DFT results

Within DFT (PBE), the point defect Pt_Li in Zn3LiSbO6 [R-3c, rhombohedral] (sublattice concentration 1/4) is found to have a total spin moment per cell of 1.074 Bohr magnetons and a maximum atom-resolved spin moment of 0.707 Bohr magnetons.

Within DFT (PBE), In substituting for Ti in ScTi3N4 [Pm-3m] (1 in 12) is found to have a substitutional energy of 5.42 eV.

Within LAK, a (101)-cut slab of GeO2 (~7 Å thick, outermost O replaced by Se) is found to have an electron affinity (EA) of 4.38 eV.

A two-dimensional crystal of orthorhombic GeSe (number of layers: 4) was studied in HSE06@PBE, where its theoretical electronic band gap equals 1.32 eV. Experiment gives GeSe (Pnma) a band gap of 1.26 eV (nanostructure, 4 layers, diffuse reflectance).

Within DFT (PBEsol), a (010) slab of BiK2SbTe4 [C2/m, monoclinic] (slab thickness = 6.7 Å) is found to have a mean distance to the closest neighbouring atom of 3.138 Å, a film thickness measured between the outermost atomic centers of 5.133 Å and a shortest interatomic distance d_min of 2.925 Å.

Nb2Si3C5 [Imm2, orthorhombic] was studied in DFT (PBEsol), where its formation energy from the elements equals 0.16 eV per atom.

Within DFT (PBEsol), the (100) surface of PdNiGe2 [Pmn21] (3.5 Å film) is found to have a mean distance to the closest neighbouring atom of 2.441 Å, a film thickness measured between the outermost atomic centers of 2.692 Å and a shortest interatomic distance d_min of 2.441 Å.

Within DFT-LDA, a (111) slab of antifluorite Li2O (slab thickness = 10.6 Å) (remark: doubtful: it includes the strain energy of another functional's geometry) is found to have a surface formation energy of 0.83 J m⁻².